Simulation summary

Compound, Symmetry, System, measured, Functional, Result
Nb2Co2GaBi, I-42d, -, -, r²SCAN, lattice constant a 5.888 Å; unit cell dimension c 11.73 Å
Au3Ag2In, Pmmn, -, -, r²SCAN, lattice constant a 4.852 Å; lattice constant b 8.671 Å; unit cell dimension c 5.144 Å
Hf3MnRu2, P4/mmm, -, -, PBEsol, lattice constant a 3.171 Å; unit cell dimension c 9.540 Å; ρ_calc 13.72 g/cc; average nearest-neighbor distance 2.733 Å; Hf–neighbour distance averaged over the 14 closest atoms 2.931 Å
Ta3ZnC2, P63/mmc, "point defect N(C), 1 of 16 replaced", -, r²SCAN, lattice constant a 3.128 Å; unit cell dimension c 18.67 Å; mean distance between the dopant and its 6 nearest neighbours 2.209 Å; volume change per atom -0.336 %
MgTa3B8, P6/mmm, "Ag substituting for Mg, 1 in 4", -, r²SCAN, lattice constant a 3.073 Å; unit cell dimension c 13.72 Å; mean distance between the dopant and its 12 nearest neighbours 2.599 Å; volume change per atom 1.128 %
ScHfRhCo, F-43m, -, -, r²SCAN, lattice constant a 6.408 Å; ρ_calc 9.726 g/cc; average nearest-neighbor distance 2.775 Å; shortest interatomic distance d_min 2.775 Å
ordered HfTaS0.5Se3.5, P3m1, -, -, r2SCAN+D3(BJ), lattice constant a 3.606 Å; unit cell dimension c 24.72 Å
β-gallium(III) selenide, -, -, "a = 6.66 Å (diffraction structure determination, on the paper's own axes)", r²SCAN, lattice constant a 6.723 Å; lattice constant b 11.81 Å; unit cell dimension c 6.693 Å
ScTiRh, P4/nmm, "point defect Au(Rh), 1 of 8 replaced", -, r²SCAN, lattice constant a 3.072 Å; unit cell dimension c 11.34 Å; mean distance between the dopant and its 13 nearest neighbours 2.913 Å; volume change per atom 0.744 %
TaPd3, Pmmn, -, -, r²SCAN, lattice constant a 4.564 Å; lattice constant b 5.491 Å; unit cell dimension c 4.858 Å; ρ_calc 13.65 g/cc; average nearest-neighbor distance 2.745 Å; shortest interatomic distance d_min 2.744 Å
L10 NbIr, -, "point defect As(Ir), 1 of 16 replaced", -, r²SCAN, lattice constant a 2.848 Å; unit cell dimension c 3.909 Å; mean distance between the dopant and its 12 nearest neighbours 2.864 Å; volume change per atom 0.113 %
Hf2NbC3, P-3m1, "point defect Ta(Hf), 1 of 8 replaced", -, r²SCAN, lattice constant a 3.228 Å; unit cell dimension c 7.903 Å; mean distance between the dopant and its 6 nearest neighbours 2.258 Å; volume change per atom -0.957 %
Zr7P4, P-1, -, -, r²SCAN, lattice constant a 3.626 Å; lattice constant b 8.128 Å; unit cell dimension c 14.82 Å
beta1-Cu3Al, -, "point defect Sc(Al), 1 of 8 replaced", -, r²SCAN, lattice constant a 5.820 Å; mean distance between the dopant and its 8 nearest neighbours 2.625 Å; volume change per atom 1.909 %
ZrSeTe, -, sheet, -, r²SCAN, lattice constant a 3.921 Å; thickness excluding van der Waals radii 3.301 Å
MgTi4S8, R-3m, "point defect Se(S) (4-fold site), Se doping level: 12.5%", -, r²SCAN, lattice constant a 6.887 Å; unit cell dimension c 18.68 Å; mean distance between the dopant and its 4 nearest neighbours 2.603 Å; volume change per atom 2.099 %
HfPtS3Se, Pm, -, -, HSE06+D3, lattice constant a 6.018 Å; lattice constant b 3.603 Å; unit cell dimension c 5.981 Å; ρ_calc 7.038 g/cc; average nearest-neighbor distance 2.423 Å; interaxial angle β in the conventional cell 93.12 degrees
ordered GaSe0.5S0.5, P-6m2, "point defect Hg(Ga) (site 2 of 4), 1 of 24 replaced", -, r2SCAN+D3(BJ), lattice constant a 3.692 Å; unit cell dimension c 31.28 Å; mean distance between the dopant and its 4 nearest neighbours 2.556 Å; volume change per atom 0.147 %
cubic double perovskite strontium aluminum tantalate, -, "point defect Ru(Ta), 1 of 4 replaced", -, PBEsol, lattice constant a 7.746 Å; mean distance between the dopant and its 6 nearest neighbours 1.945 Å; volume change per atom -0.890 %
VMn2As, Fm-3m, -, -, r²SCAN, lattice constant a 5.678 Å
La2Au4Ga3Si, C222, -, -, r²SCAN, lattice constant a 6.331 Å; lattice constant b 6.333 Å; unit cell dimension c 10.26 Å
YIrAsO, P4/nmm, "point defect Pt(Ir), 1 of 8 replaced", -, r²SCAN, lattice constant a 4.003 Å; unit cell dimension c 8.184 Å; mean distance between the dopant and its 4 nearest neighbours 2.529 Å; volume change per atom 0.275 %
YGa2AlN4, Pmm2, -, -, HSE06, lattice constant a 3.291 Å; lattice constant b 6.846 Å; unit cell dimension c 4.437 Å; ρ_calc 5.173 g/cc; average nearest-neighbor distance 1.957 Å; Al–neighbour distance averaged over the 4 closest atoms 1.900 Å
CaPd12Sn3, P4/mmm, -, -, r²SCAN, lattice constant a 4.033 Å; unit cell dimension c 16.03 Å